{"formula": "HfO2", "sg": "Pca21", "case": "La on Hf's site next to Y on Hf's site", "xc": "PBE0", "remark": "the host may rearrange around La_Hf–Y_Hf(+2); the host may rearrange around La_Hf–Y_Hf(+1)", "E(2+/+) - E_VBM [eV]": 0.80}
{"formula": "vanadium pentoxide (V2O5)", "sg": "P21/c", "xc": "r2SCAN+rVV10", "V/N [A^3/atom]": 12.2, "measured": "V2O5 (Pmmn): volume 12.65 Å³/atom (diffraction)"}
{"formula": "Ti2Ru3As2", "sg": "R3m", "case": "Te dopant on an As site (Te_As), site 3a at 0 0 0.74", "xc": "HSE", "remark": "further charges may be stable", "E(+/0) - E_VBM [eV]": 0.89, "E_CBM - E(+/0) [eV]": 0.00}
{"formula": "ZnSn4Sb5", "sg": "R3m", "xc": "r2SCAN+rVV10", "E_exf per unit area [meV/Å²]": 16.9, "E_exf per atom [meV/atom]": 28, "exfoliation energy from a more stable stacking [meV/Å²]": 37.2, "monolayer DOS at E_F [per eV per atom]": 0.40, "vacuum potential jump across the isolated layer [eV]": 0.21}
{"formula": "cubic potassium antimonide", "case": "Se dopant on a Sb site (Se_Sb)", "xc": "HSE", "E(+/0) - E_VBM [eV]": 1.46, "E_CBM - E(+/0) [eV]": 0.01}
{"formula": "LaMg4Rh(100) surface", "sg": "Pmma", "case": "outermost layer a half layer of Mg, subsurface Mg and LaMgRh", "xc": "r²SCAN", "electron work function [eV]": 3.30}
{"formula": "Ag2InGaTe4", "sg": "I-4", "case": "Ag vacancy (V_Ag), site 2a at 0 0 0, in the growth that favours it most", "xc": "r2SCAN+rVV10 with HSE06 band edges", "defect formation energy E^f for a mid-gap Fermi level [eV]": -0.03}
{"formula": "Ti5Mn4Fe", "sg": "P4/mmm", "case": "(001) surface, ending in Mn over Ti, Mn, Ti, Mn and Ti and, on the other side, ending in Ti over Mn, Ti and Fe", "xc": "r²SCAN", "avg. surface energy γ_s [J/m2]": 1.69, "mean surface stress (f_xx + f_yy)/2 (tension positive) [N/m]": 2.4}
{"formula": "SrCu3O4(001) surface", "sg": "Cmmm", "case": "outermost layer a half layer of Sr, subsurface Cu3O4", "xc": "r²SCAN", "specific surface energy [J/m2]": 0.70}
{"formula": "YAgSe2", "sg": "P212121", "case": "Ag on the Y site (Ag_Y), in the growth that favours it most", "xc": "r2SCAN with HSE06 band edges", "remark": "further charges may be stable", "defect formation energy E^f for a mid-gap Fermi level [eV]": -0.11}
{"formula": "melilite-type Na2LiBe2F7(110) surface", "case": "outermost layer a half layer of Li, subsurface 2 F, from the bulk band edges", "xc": "HSE", "CBM depth below vacuum [eV]": 0.49}
{"formula": "KTP-type potassium germanyl phosphate", "case": "C dopant on an O site (C_O), site 4a at 0.11 0.81 0.53, in the growth that favours it most", "xc": "r2SCAN with HSE06 band edges", "formation energy in the +2 charge state with the Fermi level at the valence band maximum [eV]": -0.17, "formation energy in the +1 charge state with the Fermi level at the valence band maximum [eV]": 1.84, "formation energy in the -1 charge state with the Fermi level at the valence band maximum [eV]": 8.44, "formation energy in the -2 charge state with the Fermi level at the valence band maximum [eV]": 13.38}